LDA predicts that Y3PdZn2 [P-3m1] has a mean atomic volume of 20.7 Å³/atom.
PET-OMAD-S (machine-learned potential) gives Al$_{3}$InN$_{4}$ [No. 6] (+1% (010) biaxial strain) a mean atomic volume of 11.8 Å³/atom.
r2SCAN+SOC gives GaTiSb [No. 129] a mean atomic volume of 19.3 Å³/atom.
PET-MAD-S 1.6 (machine-learned potential) gives Ag$_{2}$MgSiSe$_{4}$ [No. 121] (-3% uniaxial deformation along [001]) a mean atomic volume of 25.0 Å³/atom.
LDA gives Al$_{3}$CuNi$_{2}$ [No. 164] a mean atomic volume of 11.7 Å³/atom.
r²SCAN gives NbTiP$_{2}$ [No. 164] a mean atomic volume of 15.9 Å³/atom.
r2SCAN+D3(BJ)-ATM predicts that PtLaBr [No. 164] has a mean atomic volume of 29.6 Å³/atom.
PBEsol predicts that Sn$_{2}$Au$_{2}$CuAg$_{3}$ [No. 38] has a mean atomic volume of 17.6 Å³/atom.
r²SCAN gives Pb2O3 [P21/c] (at 8 GPa) a mean atomic volume of 14.5 Å³/atom. In experiments on Pb2O3 (P21/c) at ambient pressure, the volume is 15.28 Å³/atom (diffraction).
r2SCAN+SOC predicts that germanium oxide [No. 46] (+2% uniaxial deformation along [100]) has a mean atomic volume of 19.0 Å³/atom. As measured, unstrained GeO2 (P42/mnm) has a volume of 9.26 Å³/atom (diffraction).
WC predicts that W$_{3}$V [No. 225] has a mean atomic volume of 15.1 Å³/atom.
HSE06 gives dicopper tin trisulfide [No. 44] (-1% (001) biaxial strain) a mean atomic volume of 20.2 Å³/atom. When unstrained Cu2SnS3 (Cc) is measured, the volume is 20.11 Å³/atom (diffraction).